Calculations on a freestanding sheet of CoPtSe4 in P2/m, #10 (1 layer) with rVV10 yield an E_f of -0.13 eV/atom.
Measurements on undoped Ge2OS6Sr2Zn (P-421m) find a band gap of 3.3 eV (powder, 295 K, diffuse reflectance). Calculations on substitutional nitrogen on the sulfur site (next to 1 Ge) in melilite-type Ge2OS6Sr2Zn (1 in 12) with PBEsol+D3(BJ) (remark: doubtful) yield a calculated widest gap in the density of states around EF of 1.219 eV.
With r2SCAN+D3(BJ), we obtain for Se6Sn2TaTe2V in Pm, #6 a N(E) within ~0.4 eV of EF of 0.428 states/eV per atom, a spin polarisation near the Fermi level of 29.96 %, a maximum local spin moment of 1.651 μB and a formation energy referenced to the P2/m phases of VSn2TaSe8 and VSn2TaTe8 of 6.335 meV per atom.
In experiments on Ga0.2In0.8N (alloy, P63mc), the band gap is 0.98 eV (film, 10 K, photoluminescence). Calculations on a neutral hydrogen interstitial defect in GaIn4N5 in Imm2, #44 (30-atom cell) with HSE06 yield a calculated widest gap in the density of states around EF of 0.595 eV and a calculated energy gap between occupied and unoccupied states of 0.000 eV.
Calculations on the (110) facet of Ag4CoSc5 in P4/mmm, #123 (4.6 Å film) with HSE06 (remark: doubtful) yield a spin polarisation near the Fermi level of 13.66 %.
With HSE06, we obtain for the (111) facet of Br6Rb2Zr in Fm-3m, #225 (6.1 Å film) an electron affinity of 3.11 eV.
With HSE06, we obtain for a slab cut parallel to the (11-20) plane of BiLiSn3Te5 (about 9 Å thick (on the ordered crystal's own axes)) an electron affinity of 3.83 eV.
Calculations on the (10-10) facet of La3NiSn in P63/mmc, #194 (19.2 Å film) with LDA (remark: doubtful: it includes the strain energy of another functional's geometry) yield a surface energy of 0.70 J m-2.
Calculations on substitutional silver on the cadmium site in CdMgO4Zn2 in P2/m, #10 (1 in 4) with r2SCAN yield a unit-cell edge length a of 5.362 Å, a b-axis length of 3.073 Å, a unit cell dimension c of 5.412 Å, a mean dopant–neighbour distance over the 6 closest atoms of 2.308 Å and a relative change in volume per atom of -0.348 %.
With PBEsol, we obtain for Al4C4RhTi7 in Aem2, #39 (far pair) a N(E) within ~0.4 eV of EF of 0.563 states/eV per atom and an E_int of the pair (< 0 for attraction) of 0.232 eV.
Calculations on a sheet of Ga2TeS in P63mc (1 layer) with rVV10 (remark: doubtful) yield an electron affinity of 4.23 eV.
With rVV10, we obtain for a freestanding sheet of Bi2Sb2Sc2Te9 in Cm, #8 (2 layers) a cleaving energy of 0.39 J m-2.
With mBEEF, we obtain for the (110) facet of AlCoPdSc in F-43m, #216 (8.7 Å film) a magnetization M of 0.27 μ_B/atom.
With HSE06, we obtain for a neutral tellurium-on-lead antisite defect (site 2 of 4) in Cd3Pb4S5Te2 in P1, #1 (28-atom cell, from the pure elements) (remark: doubtful: it includes the strain energy of another functional's geometry) a defect formation energy of 1.65 eV.
With PBEsol, we obtain for the (110) facet of AuRuTi2 in P4/mmm, #123 (4.3 Å film) a surface energy of 1.89 J m-2.
Calculations on a neutral C vacancy in Ti2AlC in R-3m (28-atom cell) with r2SCAN yield a mean outward relaxation of the nearest neighbours around the defect of 0.063 Å and a largest atomic shift in the host crystal of 0.063 Å.